According to r2SCAN-L, gamma-CuTi-type TiAg has a lattice constant a of 2.909 Å and a lattice constant c of 8.216 Å. When it is measured, a = 2.903 Å.

According to optB88-vdW, MgAgAs-type HfNiSn has a lattice constant a of 6.102 Å. In the lab, it shows a = 6.08 Å (half-Heusler, synchrotron powder XRD).